DFT results

face-centered cubic Pt by PBEsol -> bulk modulus 291 GPa [experimental value: bulk modulus 278.3 GPa (fcc)]
body-centered cubic Mo by r²SCAN -> bulk modulus 275 GPa [experimental value: bulk modulus 261.2 GPa]
MnPtBi (P42/mmc) by MACE-MPA-0 (machine-learned potential) -> bulk modulus 86 GPa
hexagonal CdS by PBEsol -> bulk modulus 62 GPa [experimental value: bulk modulus 62 GPa]
CrTaO4 (Pmn21, #31) by PBEsol -> bulk modulus 82 GPa [experimental value: CrTaO4 (alloy, P42/mnm): bulk modulus 181 GPa]
Ge2BiSb3Te8 (Cm, #8) by PET-OMat-S (machine-learned potential) -> bulk modulus 31 GPa
zinc-blende InP (F-43m) by PBE -> bulk modulus 60 GPa [experimental value: bulk modulus 71 GPa (cubic)]
In2Ga5As7 (R3m, #160) by PET-OMAD-S (machine-learned potential) -> bulk modulus 60 GPa
Cu2ClI (P3m1, #156) by GFN1-xTB (tight binding) -> bulk modulus 53 GPa
KTaS3 (R3m) by PET-OMAD-S (machine-learned potential) (remark: doubtful) -> bulk modulus 86 GPa
MgSnN2 (P3m1, #156) by PET-OMAD-S (machine-learned potential) -> bulk modulus 122 GPa
W2IrAg (Pmm2) by MACE-MPA-0 (machine-learned potential) -> bulk modulus 276 GPa
InGa3Al3Sb7 (Cm, #8) by PET-OMAD-S (machine-learned potential) -> bulk modulus 48 GPa
orthorhombic PtSi (Pnma) by SevenNet-l3i5 (machine-learned potential) -> bulk modulus 156 GPa
TaV2C2Si (P3m1) by PET-OMat-S (machine-learned potential) -> bulk modulus 219 GPa
HfTi5N6 (P-6m2, #187) by PET-MAD-S 1.6 (machine-learned potential) -> bulk modulus 255 GPa
MoFeCu2 (Pmmm, #47) by MACE-MPA-0 (machine-learned potential) -> bulk modulus 185 GPa
NaLiTa2O6 (Fm-3m) by PBEsol -> bulk modulus 209 GPa
wurtzite SiGe (P63mc, #186) by AM05 -> bulk modulus 80 GPa
CuCo3 (R-3m, #166) by PET-OMat-S (machine-learned potential) -> bulk modulus 176 GPa
Nb3AsP2 (Imm2) by PET-OMat-S (machine-learned potential) -> bulk modulus 174 GPa
Ca2In3As3 (P4mm) by PET-OMat-S (machine-learned potential) -> bulk modulus 32 GPa
In7P6As (Cm, #8) by GFN1-xTB (tight binding) -> bulk modulus 66 GPa
TiNbAl2 (P4/mmm, #123) by PET-OMat-S (machine-learned potential) -> bulk modulus 124 GPa